Simulation summary

According to DFT-PBE, Cl6Rb2W (Fm-3m, No. 225) (remark: doubtful) has a DOS near EF (about ±0.4 eV) of 0.797 states/eV per atom.

Measurements on bulk Ge2Ti (Fddd) find a band gap of 0 eV (metallic, no gap). According to DFT (LDA), a TiSi2-type Ge2Ti(100) slab (6.3 Å thick film) has a theoretical bandgap of 0.0 eV.

According to DFT-PBEsol, Bi substituting for Te (site 2 of 2) in Mg4S3Te (Pm) (1 in 4) has a substitutional energy of 2.3 eV.

When InSe (R3m) is measured, the band gap is 1.67 eV (nanostructure, 3 layers, 300 K, Photoluminescence). According to rev-vdW-DF2, an atomically thin sheet of gamma-InSe (N = 2 layers) has a theoretical bandgap of 0.9 eV.

At the DFT (LDA) level, a thin (010)-oriented layer of CoCuSi2 (around 12 Å in thickness, indices relative to the ordered structure's axes) shows an E_vac − EF of 4.3 eV.

According to DFT-PBE, a tetragonal scheelite BiO4V(001) slab (I4_1/a, No. 88) (8.7 Å thick film) has a CBM depth below vacuum of 5.0 eV.

According to DFT-PBEsol, an AlCu(10-10) slab (R-3m, No. 166) (6.3 Å thick film) has an E_surf of 1.1 J/m².

At the DFT-PBEsol level, an AgF2Li(100) slab (Pmn2_1, No. 31) (7.8 Å thick film) shows an ionization potential of 5.9 eV.

According to DFT (LDA), an atomically thin sheet of CGePbTe (R3m, No. 160) (1 layer thick) has a DOS near EF (about ±0.2 eV) of 0.221 states/eV per atom.

At the revPBE level, the (11-20) surface of GaAl2P3 (P3m1) (9.7 Å film) (remark: doubtful: it includes the strain energy of another functional's geometry) shows an E_surf of 0.8 J/m².

According to DFT-PBE, the neutral tantalum vacancy in a sheet of AsBrTa (pure-element reservoirs, 36-atom supercell) has an E_form of 0.9 eV.

At the HSEsol level, a neutral native phosphorus interstitial in Al5As4P (R3m, No. 160) (cell size N_atoms = 30) (remark: doubtful) shows a theoretical width of the largest electronic gap close to EF of 0.798 eV, a total magnetic moment per cell of 0.000 μ_B and a maximum local spin moment of 0.000 μ_B.

At the AM05 level, a neutral Ti vacancy (site 1 of 2) in BaSr2Ti3O9 (P-3m1) (30-atom cell, from the pure elements) (remark: doubtful: it includes the strain energy of another functional's geometry) shows an E_form of 15.0 eV.

At the PBE+rVV10L level, a MnP4Rh(110) slab (P2/m, No. 10) (4.8 Å thick film) (remark: doubtful) shows a DOS near EF (about ±0.2 eV) of 0.265 states/eV per atom.

According to PET-OMat-S (machine-learned potential), the neutral carbon vacancy (next to 3 Mo and 3 W) in C2MoTiW (R3m, No. 160) (pure-element reservoirs, 35-atom supercell) has an E_form of -0.5 eV.

At the DFT (LDA) level, the neutral gold vacancy (site 3 of 3) in Au5CuSn6 (P-3m1, No. 164) (cell size N_atoms = 36) (remark: doubtful) shows a DOS near EF (about ±0.4 eV) of 0.356 states/eV per atom.

According to MACE-MPA-0+D3(BJ) (machine-learned potential), LaPtSb (F-43m, No. 216) has an atomic volume of 26 Å3/atom.

According to AM05, a gallium-for-silicon substitution in Si2Y (P6/mmm, No. 191) (substitution level 1/16) has a DOS near EF (about ±0.4 eV) of 0.507 states/eV per atom.

According to DFT (r2SCAN), a niobium-for-titanium substitution in Ba4O10PtTi2 (Cmce, No. 64) (substitution level 1/4) has a total magnetic moment per cell of 1 μ_B and a maximum local spin moment of 0.420 μ_B.

At the DFT-PBEsol level, a neutral As-on-Sb antisite in SrAg4AsSb (R3m) (28-atom cell, from the pure elements) shows an E_form of -0.1 eV.

According to HSEsol, an atomically thin sheet of 1T-SSeSn (N = 2 layers) has a theoretical smallest valence-to-conduction band gap at the same k-point of 1.877 eV.

According to rev-vdW-DF2, a neutral native carbon interstitial in C6Ta5Zr (P-3m1, No. 164) (cell size N_atoms = 36) has a DOS near EF (about ±0.4 eV) of 0.302 states/eV per atom.

At the rev-vdW-DF2 level, a sheet of SnGeBi4Te8 (C2/m) (1 layer) shows a CBM depth below vacuum of 4.5 eV.

In the lab, NaBr (Fm-3m) shows a surface energy of 0.178 J/m² ((001) face, extrapolated to 0 K, cleavage or contact angle). At the DFT-PBEsol level, the (110) surface of rock-salt NaBr (Fm-3m) (10.6 Å film) (remark: doubtful: it includes the strain energy of another functional's geometry) shows an E_surf of 0.3 J/m².